Simulation summary

When Zn2SnO4 (inverse spinel, Fd-3m) is measured, the highest zone-centre phonon is 667 cm⁻¹ (ceramic, 300 K, Raman spectroscopy).
Task: estimate the r²SCAN result for inverse spinel zinc orthostannate (Imma) (remark: without LO-TO splitting).
Answer: highest zone-center phonon frequency 648 cm⁻¹